First-principles data

formula  space group  system  method  computed bandgap energy [eV]  experimental value
Na2CoO3  Cmc21  -  HSE06  3.0  -
CdCe2Ni2  P4/mbm, #127  -  PBE  0.0  -
AgPb3  Pm-3m, #221  -  r²SCAN  0.0  -
Cl6Cs2NaTi  Fm-3m, #225  -  PBE  0.1  -
As3Be2CsGe  Ama2, #40  -  HSE06  0.2  -
Na3Mn2O5  P-1  -  r2SCAN+U  1.0  -
Ag2TeBr6  R-3  -  HSE06  2.9  -
Br3F10K3  Cmmm, #65  -  PBE  2.5  -
BC2Th4  I4/mmm, #139  -  r²SCAN  0.0  -
Cs2HgSn  P-4m2  -  HSE06  0.0  -
CaI2O8  P-1  -  HSE06  3.0  -
ScTl3  P63/mmc  no spin  r²SCAN  0.0  -
hcp Re  P63/mmc  -  PBE  0.0  band gap = 0 eV (a metal, no gap)
Fe3Li8Pd9  Pmmm, #47  -  r²SCAN  0.0  -
K2MnCl5  P4/mmm  -  r2SCANh  1.9  -
As6Re3Si  Fmm2, #42  -  HSE06  0.8  -
S6ScTlZr  C2/m, #12  -  r2SCAN+rVV10  0.8  -
As2Ba2Cd  Cmc21, #36  -  r2SCANh  1.2  -
CsBaAs  P4/nmm  -  r²SCAN  1.2  -
HfSeTe  P3m1, #156  -  HSE06  0.3  -
Ba3CaGe3Mg2  P21/m, #11  -  PBE  0.0  -
KTiF4  Cmcm  -  HSE06  3.5  -
AlCu2GaS4  P-4m2, #115  -  r²SCAN  1.3  -
barium iodide  P4/nmm, #129  -  G0W0 with spin-orbit coupling  4.6  -